Crystal	Space group	Case	Theory	Remark	Result	experiment
SSeW	P-3m1	neutral vacancy on the Se sublattice, 24-atom cell, from the pure elements	PBE	doubtful: it includes the strain energy of another functional's geometry	formation enthalpy 2.4 eV	-
S2Sc2Se	-	isolated sheet	PBE	-	calculated energy gap 1.4 eV	-
InGa3Se4	P21/m	sheet, 2 layers	r²SCAN+D3(BJ)	-	electron affinity χ 4.0 eV	-
W3Re	Immm	(010) surface, 6.6 Å film	PBEsol	-	surface energy σ 3.5 J m-2	-
tungsten disulfide	P63/mmc	isolated sheet, 1 layer	LDA	-	valence band maximum below the vacuum level 5.9 eV	WS2 (R3m): ionisation energy = 5.74 eV (film, 1 layer)
magnesium metasilicate	C2/m	neutral F interstitial, 30-atom cell	PBEsol	doubtful	total magnetization of the cell 0.500 Bohr magnetons; highest spin moment of any atom 0.175 Bohr magnetons	-
Al2CoNi	P4/mmm	(110) face, 6.1 Å film	PBE	-	surface energy σ 1.8 J m-2	-
TiMoWSnS8	P-1	-	r²SCAN+rVV10	-	density of states within about 0.4 eV of the Fermi energy 0.437 states/eV per atom	-